* Mg2HfS4 in P4122: DFT-HSE06 calculated electronic band gap 2.68 eV
* RhAs in Pnma, No. 62: DFT-HSE06 calculated electronic band gap 0.00 eV [expt.: band gap 0 eV (B31, a metal, no gap)]
* KNaFeSi4O10 in P-1: r²SCAN+U calculated electronic band gap 2.65 eV
* K2Se in Pnma, No. 62: DFT-HSE06 calculated electronic band gap 2.95 eV
* Cs9AlO4 in I4/mcm, No. 140: DFT-HSE06 calculated electronic band gap 0.00 eV
* ScWSi in Pnma, No. 62: DFT-r2SCAN calculated electronic band gap 0.00 eV
* EuCr2(P2O7)2 in P-1: DFT-HSE06 calculated electronic band gap 1.92 eV
* Tl2NdSmSe4 in P2/m: r²SCAN+rVV10 (remark: 4f levels left out) calculated electronic band gap 1.31 eV
* Ta4ZnC2P in P-6m2: DFT-r2SCAN calculated electronic band gap 0.00 eV
* Fr2LiGdCl6 in Fm-3m, No. 225: r²SCAN+rVV10 calculated electronic band gap 4.25 eV
* Cs4BaV6O18 in R3c, No. 161: DFT-HSE06 calculated electronic band gap 4.65 eV
* Ca7Sn3O2 in Cmmm, No. 65: DFT-HSE06 calculated electronic band gap 0.00 eV
* Ga4As3N in P-43m, No. 215: DFT-HSE06 calculated electronic band gap 0.00 eV
* α-PbO2-type TiO2: DFT-HSE06 calculated electronic band gap 4.19 eV [expt.: TiO2 (Pbcn): band gap 3.18 eV (powder, nanostructure, valence-loss EELS and UV-VIS diffuse reflectance)]
* InO(OH) in Pmn21, No. 31: DFT-HSE06 calculated electronic band gap 3.53 eV [expt.: optical gap 3.7 eV (at an unstated temperature, by diffuse reflectance, on a powder)]
* Ta8Nb in I4/mmm, No. 139: DFT-r2SCAN calculated electronic band gap 0.00 eV
* K3Ra2AmO6 in C2/m, No. 12: DFT-HSE06 calculated electronic band gap 2.57 eV
* BaCaPd2In4 in Amm2: DFT-r2SCAN calculated electronic band gap 0.00 eV
* K2Pa2USe6 in C2/m, No. 12: DFT-HSE06 calculated electronic band gap 0.00 eV
* TiMoSn in I4/mmm, No. 139: DFT-r2SCAN calculated electronic band gap 0.00 eV
* Sr2SnSe3 in Immm, No. 71: GW (G0W0 from r²SCAN) calculated electronic band gap 2.21 eV
* CaAg2InCl8 in P2/m, No. 10: r²SCAN+rVV10 calculated electronic band gap 0.25 eV
* Sr6La3Cu3Ti3O20 in Cm, No. 8: DFT-HSE06 calculated electronic band gap 1.66 eV
* CaRu2Si2 in Fddd, No. 70: DFT-HSE06 calculated electronic band gap 0.00 eV